DFT results

Crystal	Space group	Case	Method	V/N [Å³/atom]	experiment
InBr	Pm-3m, #221	-	TPSS	31	InBr (Cmcm): volume = 32.67 Å³/atom (diffraction)
MoOs2Al	Fm-3m	-	PBE	14	-
Mg3Zn4O7	R3m, #160	-	rigid-ion Morse (force field)	12	-
ordered Hf0.25Zr0.75O2	P-4m2, #115	(001)-plane biaxial strain: +1%	PET-OMat-S (machine-learned potential)	12	-
γ′-Cu3Al	-	(001)-plane biaxial strain: -2%	r2SCAN	12	-
Hf4Co7Ge6	Im-3m, #229	(001)-plane biaxial strain: -4.5%	PET-MAD-S 1.6 (machine-learned potential)	13	-
V2S5	Cmmm, #65	initially P2/m	PET-OMat-S (machine-learned potential)	22	-
K2NiF4-type Sr2VO4	-	-	PET-OMat-S (machine-learned potential)	14	volume = 13.22 Å³/atom (diffraction)
post-perovskite CaIrO3	-	-	PBE	12	volume = 11.31 Å³/atom (205 K, diffraction)
In2GaTe2Se	Immm, #71	under 1 GPa pressure	LDA	25	-
ordered Sc0.75In0.25N	Pm-3m, #221	under 10 GPa pressure	r2SCAN	11	-
Li2SrNb2O7	I4/mmm	-	r2SCAN+rVV10	12	volume = 11.76 Å³/atom (diffraction)
SrTi2HfO6	P4/mmm	-	PBEsol	11	-
Ga4N	Pm-3m, #221	-	SevenNet-l3i5 (machine-learned potential)	15	-
MoCo2	Fd-3m, #227	(001)-plane biaxial strain: +1.2%	PET-OMat-S (machine-learned potential)	12	-
3C-SiC	F-43m, #216	(110)-plane biaxial strain: +0.75%	PBE	11	unstrained SiC (F-43m): volume = 10.35 Å³/atom (diffraction)
NiGe2	Cmce	-2% biaxial strain in the (001) plane	SevenNet-0 (machine-learned potential)	15	-
Hf2Ta3CrC6	Cm	-	PBE	11	-
Ti12In2TlSn	P-6m2, #187	+1.5% uniaxial deformation along [0001]	PET-MAD-S 1.6 (machine-learned potential)	18	-
A-type Y2O3	-	-	PET-OMat-S (machine-learned potential)	14	Y2O3 (Ia-3): volume = 14.89 Å³/atom (diffraction)
high quartz (SiO2)	-	(0001)-plane biaxial strain: -2.4%	non-SCC DFTB (tight binding)	13	unstrained SiO2 (P6222): volume = 13.23 Å³/atom (diffraction)
LaZn	Pm-3m	-	LDA	25	volume = 26.37 Å³/atom (diffraction)
Ba3SrCo4O12	Pm, #6	nonmagnetic calculation	PBEsol	12	-
CuGaSn	I4mm, #107	-	PBEsol	18	-